formula  symmetry  case  method  remark  volume [Å³ per atom]  experiment
VFeSb  P63/mmc  -  hybrid DFT (HSE06)  doubtful  15.9  -
intermetallic Ta2CrCo3  R-3m  -  DFT (PBEsol)  -  12.5  -
CdZn4Se4Te  Cm  -  DFT (PBEsol)  -  24.5  -
Cd3In2GaP3Se3  Cm  pressurized to 3 GPa  DFT (PBEsol)  -  24.5  -
Sr2AuN  R-3m  -  PBEsol+D3(BJ)  -  22.3  Sr2AuN (Cmcm): volume = 23.61 Å³/atom (diffraction)
diyttrium triselenide (Y2Se3)  C2/m  +1.5% (001) biaxial strain  DFT (PBEsol)  -  28.2  -
YScSbAsO8  I-4m2  -  r²SCAN+D3(BJ)-ATM+SOC  -  13.0  -
copper tin fluoride CuSnF6  P-1  -  DFT (PBEsol)  -  13.6  volume = 13.44 Å³/atom (diffraction)